Compound  Symmetry  System  Functional  Result  measured
monoclinic CLi2O3  -  -  PBEsol, harmonic  PBEsol frequency of the lowest zone-center optical mode (imaginary given as negative) 84 cm-1; GGA-PBEsol frequency of the top Gamma-point phonon excluding the LO shift 1484 cm-1; PBEsol frequency of the softest cell-doubling mode (negative values denote imaginary modes) 65 cm-1; most negative phonon frequency (PBEsol, 0 if no imaginary modes) 0 cm-1; ω_max (PBEsol phonons) 1609 cm-1; ⟨ωph⟩ from PBEsol 554 cm-1  highest zone-centre phonon = 1468 cm⁻¹ (powder, ATR infrared spectroscopy)
MnPW  Pnma  double counting: fixed, kelvin: 600  PBEsol+DMFT at 600 K with a fixed double counting, paramagnetic  band gap of the paramagnetic state from DMFT 0.0 eV; DMFT quasiparticle mass enhancement m*/mb 1.9; linear specific-heat coefficient γ (DMFT, per f.u.) 14.5 mJ/(mol K²); maximum persistent local moment μ_loc (one Cartesian component, paramagnetic DMFT) 0.8 μ_B; largest single-axis instantaneous local moment from dynamical mean-field theory 2.07 μ_B  -
GeS2  Pna2_1  -  r²SCAN  theoretical density 3.16 g/cc; cohesive energy (E_coh) 3.63 eV per atom  GeS2 (phase not stated): density = 3.01 g/cm³, cohesive energy = 3.63 eV per atom (heats of formation)
Cl2I2Th  Imma  -  r2SCAN+rVV10  magnetic moment per atom 0.00 μ_B/atom  -
CoO8RbSe2  P-3  -  r2SCAN+U fit to orders, Monte Carlo  Curie point from a fit to magnetic orderings 2 K  -
IrSnTi  F-43m  -  PBE  decomposition energy ΔEd (compound minus competing phases) 11 meV/atom  -
CeHgO8V2  I-4m2  -  r²SCAN  magnetic moment per atom 0.00 μ_B/atom  -
LiO5RbSi2  P2_12_12  -  r²SCAN  theoretical density 3.02 g/cc; decomposition energy ΔEd (compound minus competing phases) 10 meV/atom; cohesive energy (E_coh) 5.67 eV per atom  -
CuGaO4Zn2  P-3m1  -  r²SCAN  theoretical density 5.95 g/cc; cohesive energy (E_coh) 4.17 eV per atom  -
CePt2Sn2  P2_1/m  -  r²SCAN  atomic volume 22.5 Å³/atom  CePt2Sn2 (P4/nmm): volume = 21.79 Å³/atom (diffraction)
HgPdRhSr  R3m  -  r²SCAN  magnetic moment per atom 0.00 μ_B/atom  -
CdRbSb  P4/nmm  -  HSE06  calculated bandgap 0.14 eV  -